{"formula": "triclinic Ba8Co6Nb2O23", "sg": "P1", "xc": "r²SCAN+U", "cell volume per atom [Å³/atom]": 13.5}
{"formula": "hexagonal LaNSZn", "sg": "P6_3mc", "xc": "r²SCAN+rVV10", "cell volume per atom [Å³/atom]": 19.2}
{"formula": "hexagonal BMgSc", "sg": "P6_3/mmc", "xc": "DFT (r2SCAN)", "cell volume per atom [Å³/atom]": 16.7}
{"formula": "rhombohedral Cs2F6HgMg", "sg": "R-3m", "xc": "HSEsol", "cell volume per atom [Å³/atom]": 17.4}
{"formula": "monoclinic KLaO3Pd", "sg": "C2/m", "expt.": "volume 15.97 Å³/atom (294 K, diffraction)", "xc": "DFT (r2SCAN)", "cell volume per atom [Å³/atom]": 16.0}
{"formula": "tetragonal Ba2HfMoO6", "sg": "P4/mmm", "xc": "r²SCAN+U", "cell volume per atom [Å³/atom]": 14.1}
{"formula": "cubic Ru2TaZr", "sg": "Fm-3m", "xc": "DFT (r2SCAN)", "cell volume per atom [Å³/atom]": 16.5}
{"formula": "orthorhombic CrO3Tm", "xc": "r²SCAN+U", "cell volume per atom [Å³/atom]": 10.6}
{"formula": "orthorhombic P2V3Zr", "sg": "Pmn2_1", "case": "no spin", "xc": "DFT (r2SCAN)", "cell volume per atom [Å³/atom]": 13.9}
{"formula": "monoclinic Ru3Ta2V", "sg": "P2/m", "xc": "DFT-PBE", "cell volume per atom [Å³/atom]": 15.3}
{"formula": "Ba2SrWO6", "sg": "Fm-3m", "xc": "PBE0", "cell volume per atom [Å³/atom]": 15.9}
{"formula": "GdCo3B", "sg": "Pm-3m", "xc": "DFT (r2SCAN)", "cell volume per atom [Å³/atom]": 12.3}
{"formula": "cubic CoO6PoRa2", "sg": "Fm-3m", "xc": "r²SCAN+U", "cell volume per atom [Å³/atom]": 14.9}
{"formula": "orthorhombic F3OV", "sg": "Pmm2", "expt.": "F3OV (P21/c): volume 13.02 Å³/atom (183 K, diffraction)", "xc": "r²SCAN+D4", "cell volume per atom [Å³/atom]": 19.8}
{"formula": "tetragonal I5KLi4", "sg": "I-4", "xc": "DFT (r2SCAN)", "cell volume per atom [Å³/atom]": 37.2}
{"formula": "tetragonal AlCsF4", "sg": "I4_1/amd", "expt.": "AlCsF4 (P-62m): volume 16.12 Å³/atom (diffraction)", "xc": "hybrid DFT (HSE06)", "cell volume per atom [Å³/atom]": 23.4}
{"formula": "tetragonal F6MgPdTl2", "sg": "I4/mmm", "xc": "DFT (r2SCAN)", "cell volume per atom [Å³/atom]": 15.6}
{"formula": "hexagonal BIO", "sg": "P6_3/m", "xc": "DFT-PBE", "cell volume per atom [Å³/atom]": 32.8}
{"formula": "SrCa", "sg": "Fd-3m", "xc": "DFT (r2SCAN)", "cell volume per atom [Å³/atom]": 49.6}
{"formula": "B20 NiSi", "sg": "P213", "expt.": "NiSi (Pnma): volume 12.10 Å³/atom (diffraction)", "xc": "DFT-PBE", "cell volume per atom [Å³/atom]": 11.5}
{"formula": "triclinic HfLuO6Ta", "sg": "P-1", "xc": "DFT (r2SCAN)", "cell volume per atom [Å³/atom]": 11.8}
{"formula": "hexagonal Cl9Cs3Mo2", "sg": "P6_3/mmc", "expt.": "volume 29.37 Å³/atom (diffraction)", "xc": "r²SCAN+U+rVV10", "cell volume per atom [Å³/atom]": 29.2}
{"formula": "rhombohedral CNNaO", "sg": "R3m", "expt.": "volume 13.93 Å³/atom (diffraction)", "xc": "DFT-PBE", "cell volume per atom [Å³/atom]": 14.9}
{"formula": "triclinic CoF6Nb", "sg": "P-1", "xc": "r²SCAN+U", "cell volume per atom [Å³/atom]": 13.8}